Ti₃Ru₄Ni₂Al₃ in P-3m1, trigonal, P-3m1 chemical order, 67% hetero-pairs by PET-OMat-S (machine-learned potential) → second-order elastic constant C44 90.69 GPa, polycrystalline Poisson's ratio ν (Hill average) 0.285, longitudinal acoustic velocity (polycrystalline average) 6.536 km s⁻¹, aggregate shear-wave velocity VS 3.586 km s⁻¹, θD from the mean sound velocity 498.2 K
Rh₃Pt₂ in R-3m, rhombohedral by SevenNet-l3i5 (machine-learned potential) → second-order elastic constant C44 48.10 GPa, polycrystalline Poisson's ratio ν (Hill average) 0.378, longitudinal acoustic velocity (polycrystalline average) 4.619 km s⁻¹, aggregate shear-wave velocity VS 2.048 km s⁻¹, θD from the mean sound velocity 280.0 K
AuCu3-type GdSn₃ by PBEsol (remark: not the ground state) → second-order elastic constant C44 35.11 GPa, largest atomic spin magnetic moment 6.861 μ_B, polycrystalline Poisson's ratio ν (Hill average) 0.338, longitudinal acoustic velocity (polycrystalline average) 3.346 km s⁻¹, aggregate shear-wave velocity VS 1.655 km s⁻¹, θD from the mean sound velocity 188.9 K
Sc₃MoHf₃N₈ in R-3m, rhombohedral by MACE-MPA-0 (machine-learned potential) → second-order elastic constant C44 134.1 GPa, polycrystalline Poisson's ratio ν (Hill average) 0.230, longitudinal acoustic velocity (polycrystalline average) 6.943 km s⁻¹, aggregate shear-wave velocity VS 4.111 km s⁻¹, θD from the mean sound velocity 594.4 K
Zr₃N in P6₃22, hexagonal, lattice parameters set to Zr₃O values by r²SCAN → second-order elastic constant C44 67.65 GPa, polycrystalline Poisson's ratio ν (Hill average) 0.305, longitudinal acoustic velocity (polycrystalline average) 6.030 km s⁻¹, aggregate shear-wave velocity VS 3.195 km s⁻¹, θD from the mean sound velocity 406.0 K
Mg3Y3Au2Cu in P-62m by PET-OMat-S (machine-learned potential) → second-order elastic constant C44 34.67 GPa, polycrystalline Poisson's ratio ν (Hill average) 0.339, longitudinal acoustic velocity (polycrystalline average) 3.765 km s⁻¹, aggregate shear-wave velocity VS 1.858 km s⁻¹, θD from the mean sound velocity 220.2 K
BaZnGe₂O₆ in R-3, rhombohedral, lattice parameters set to SrZnGe₂O₆ values by MACE-MPA-0 (machine-learned potential) → second-order elastic constant C44 26.07 GPa, polycrystalline Poisson's ratio ν (Hill average) 0.358, longitudinal acoustic velocity (polycrystalline average) 6.149 km s⁻¹, aggregate shear-wave velocity VS 2.890 km s⁻¹, θD from the mean sound velocity 404.9 K
CuAlSeTe in R3m, rhombohedral by PET-OMat-S (machine-learned potential) → second-order elastic constant C44 16.37 GPa, polycrystalline Poisson's ratio ν (Hill average) 0.375, longitudinal acoustic velocity (polycrystalline average) 3.829 km s⁻¹, aggregate shear-wave velocity VS 1.714 km s⁻¹, θD from the mean sound velocity 195.9 K
Zr₅Cu₂Zn in I4/mmm, tetragonal by PET-OMat-S (machine-learned potential) → second-order elastic constant C44 52.47 GPa, polycrystalline Poisson's ratio ν (Hill average) 0.324, longitudinal acoustic velocity (polycrystalline average) 4.576 km s⁻¹, aggregate shear-wave velocity VS 2.336 km s⁻¹, θD from the mean sound velocity 291.9 K
Mg₂Al₂Se₃Te₂ in P-3m1, trigonal by PET-OMAD-S+D3(BJ) (machine-learned potential) → second-order elastic constant C44 15.88 GPa, polycrystalline Poisson's ratio ν (Hill average) 0.276
InGaWO6 in P-31c by PET-MAD-S 1.6 (machine-learned potential) → second-order elastic constant C44 64.14 GPa, polycrystalline Poisson's ratio ν (Hill average) 0.319, longitudinal acoustic velocity (polycrystalline average) 6.031 km s⁻¹, aggregate shear-wave velocity VS 3.111 km s⁻¹, θD from the mean sound velocity 461.2 K
Ru₇GeSi₆ in P4/mmm, tetragonal by MACE-MPA-0 (machine-learned potential) → second-order elastic constant C44 84.63 GPa, polycrystalline Poisson's ratio ν (Hill average) 0.336, longitudinal acoustic velocity (polycrystalline average) 7.146 km s⁻¹, aggregate shear-wave velocity VS 3.550 km s⁻¹, θD from the mean sound velocity 507.2 K
Hf₄N₂AsS in P-6m2, hexagonal by MACE-MPA-0 (machine-learned potential) → second-order elastic constant C44 97.18 GPa, polycrystalline Poisson's ratio ν (Hill average) 0.292, longitudinal acoustic velocity (polycrystalline average) 4.714 km s⁻¹, aggregate shear-wave velocity VS 2.556 km s⁻¹, θD from the mean sound velocity 344.8 K
Cr₄Mg₂CAs in P-3m1, trigonal by PET-OMat-S (machine-learned potential) → second-order elastic constant C44 56.36 GPa, polycrystalline Poisson's ratio ν (Hill average) 0.136, longitudinal acoustic velocity (polycrystalline average) 5.011 km s⁻¹, aggregate shear-wave velocity VS 3.252 km s⁻¹, θD from the mean sound velocity 443.8 K
InGa₅B₂Sb₈ in R3m, rhombohedral by PET-OMat-S (machine-learned potential) → second-order elastic constant C44 24.68 GPa, polycrystalline Poisson's ratio ν (Hill average) 0.271, estimated Vickers hardness (empirical correlation) 4.064 GPa, longitudinal acoustic velocity (polycrystalline average) 3.961 km s⁻¹, aggregate shear-wave velocity VS 2.220 km s⁻¹, θD from the mean sound velocity 243.1 K
wurtzite mercury(II) telluride, lattice parameters set to CdTe values by Stillinger-Weber (force field) → second-order elastic constant C44 13.00 GPa, polycrystalline Poisson's ratio ν (Hill average) 0.343, longitudinal acoustic velocity (polycrystalline average) 2.745 km s⁻¹, aggregate shear-wave velocity VS 1.341 km s⁻¹, θD from the mean sound velocity 138.4 K; vs experiment: unstrained HgTe (F-43m): Poisson's ratio 0.344 (isotropic average of measured elastic constants), longitudinal speed of sound 2.76 km/s (298 K), Debye temperature 147.5 K (calorimetric, limit T to 0 K)
ScLiIn₂ in P4/mmm, tetragonal by MACE-MPA-0 (machine-learned potential) (remark: doubtful: it relaxed to a cell whose proportions differ from the given one's by over 8%) → second-order elastic constant C44 48.26 GPa, polycrystalline Poisson's ratio ν (Hill average) 0.276, longitudinal acoustic velocity (polycrystalline average) 3.835 km s⁻¹, aggregate shear-wave velocity VS 2.132 km s⁻¹, θD from the mean sound velocity 253.4 K
CoMoAs2 in P63/mmc by MACE-MPA-0 (machine-learned potential) → second-order elastic constant C44 126.3 GPa, polycrystalline Poisson's ratio ν (Hill average) 0.289, longitudinal acoustic velocity (polycrystalline average) 5.967 km s⁻¹, aggregate shear-wave velocity VS 3.252 km s⁻¹, θD from the mean sound velocity 437.0 K
CrAu₅As in P4/mmm, tetragonal by PET-OMat-S (machine-learned potential) (remark: not the ground state) → second-order elastic constant C44 25.24 GPa, polycrystalline Poisson's ratio ν (Hill average) 0.418, longitudinal acoustic velocity (polycrystalline average) 3.046 km s⁻¹, aggregate shear-wave velocity VS 1.144 km s⁻¹, θD from the mean sound velocity 145.2 K
Ta₃TiC₂Si₂ in P3m1, trigonal by PET-OMat-S (machine-learned potential) → second-order elastic constant C44 163.3 GPa, polycrystalline Poisson's ratio ν (Hill average) 0.265, longitudinal acoustic velocity (polycrystalline average) 5.891 km s⁻¹, aggregate shear-wave velocity VS 3.331 km s⁻¹, θD from the mean sound velocity 462.2 K
Ga₂AsBi in I-42d, tetragonal by PET-OMAD-S (machine-learned potential) → second-order elastic constant C44 36.36 GPa, polycrystalline Poisson's ratio ν (Hill average) 0.268, longitudinal acoustic velocity (polycrystalline average) 3.612 km s⁻¹, aggregate shear-wave velocity VS 2.033 km s⁻¹, θD from the mean sound velocity 225.1 K
Ca₂IrZnC in P4/mmm, tetragonal by PET-OMat-S (machine-learned potential) → second-order elastic constant C44 25.90 GPa, polycrystalline Poisson's ratio ν (Hill average) 0.264, longitudinal acoustic velocity (polycrystalline average) 4.701 km s⁻¹, aggregate shear-wave velocity VS 2.663 km s⁻¹, θD from the mean sound velocity 323.8 K
CsRbNiH4 in I-4m2 by PET-OMat-S (machine-learned potential) → second-order elastic constant C44 4.31 GPa, polycrystalline Poisson's ratio ν (Hill average) 0.306, longitudinal acoustic velocity (polycrystalline average) 2.587 km s⁻¹, aggregate shear-wave velocity VS 1.367 km s⁻¹, θD from the mean sound velocity 162.5 K
RbKZnS in F-43m, cubic by HSE06 → second-order elastic constant C44 8.62 GPa, polycrystalline Poisson's ratio ν (Hill average) 0.301, longitudinal acoustic velocity (polycrystalline average) 3.116 km s⁻¹, aggregate shear-wave velocity VS 1.661 km s⁻¹, θD from the mean sound velocity 175.5 K
K₂TeO₂F₄ in I4/m, tetragonal, lattice parameters set to Rb₂TeO₂F₄ values by SevenNet-l3i5 (machine-learned potential) → second-order elastic constant C44 4.30 GPa, polycrystalline Poisson's ratio ν (Hill average) 0.196, longitudinal acoustic velocity (polycrystalline average) 2.179 km s⁻¹, aggregate shear-wave velocity VS 1.340 km s⁻¹, θD from the mean sound velocity 160.1 K
MgAl2Ga in I-4m2 by MACE-MPA-0 (machine-learned potential) → second-order elastic constant C44 17.66 GPa, polycrystalline Poisson's ratio ν (Hill average) 0.351, longitudinal acoustic velocity (polycrystalline average) 4.946 km s⁻¹, aggregate shear-wave velocity VS 2.371 km s⁻¹, θD from the mean sound velocity 303.6 K
BaYSe₂H in P4/mmm, tetragonal, lattice parameters set to BaYSe₂F values by PET-MAD-S 1.6+D3(BJ) (machine-learned potential) → second-order elastic constant C44 18.41 GPa, polycrystalline Poisson's ratio ν (Hill average) 0.230, longitudinal acoustic velocity (polycrystalline average) 4.242 km s⁻¹, aggregate shear-wave velocity VS 2.510 km s⁻¹, θD from the mean sound velocity 276.0 K
La₆Co₂Mn in P-31m, trigonal by r²SCAN → second-order elastic constant C44 5.03 GPa, polycrystalline Poisson's ratio ν (Hill average) 0.384, longitudinal acoustic velocity (polycrystalline average) 2.352 km s⁻¹, aggregate shear-wave velocity VS 1.020 km s⁻¹, θD from the mean sound velocity 109.8 K
Gd3Pt2AuIn3 in P-62m, on the lattice of La3Pt2AuIn3 by SevenNet-l3i5 (machine-learned potential) → second-order elastic constant C44 19.56 GPa, polycrystalline Poisson's ratio ν (Hill average) 0.380, longitudinal acoustic velocity (polycrystalline average) 2.748 km s⁻¹, aggregate shear-wave velocity VS 1.210 km s⁻¹, θD from the mean sound velocity 139.4 K
Ir₃Si₄ in R-3m, rhombohedral by MACE-MPA-0 (machine-learned potential) → second-order elastic constant C44 98.66 GPa, polycrystalline Poisson's ratio ν (Hill average) 0.370, longitudinal acoustic velocity (polycrystalline average) 5.101 km s⁻¹, aggregate shear-wave velocity VS 2.318 km s⁻¹, θD from the mean sound velocity 312.5 K
BaLaS₂Br in P4/nmm, tetragonal by PET-MAD-S 1.6 (machine-learned potential) → second-order elastic constant C44 21.44 GPa, polycrystalline Poisson's ratio ν (Hill average) 0.278, longitudinal acoustic velocity (polycrystalline average) 3.542 km s⁻¹, aggregate shear-wave velocity VS 1.964 km s⁻¹, θD from the mean sound velocity 209.1 K
chalcopyrite copper indium disulfide in I-42d, tetragonal by PBEsol → second-order elastic constant C44 38.79 GPa, polycrystalline Poisson's ratio ν (Hill average) 0.343, longitudinal acoustic velocity (polycrystalline average) 4.795 km s⁻¹, aggregate shear-wave velocity VS 2.344 km s⁻¹, θD from the mean sound velocity 285.1 K; vs experiment: Debye temperature 273 K (roquesite, extrapolated to 0 K)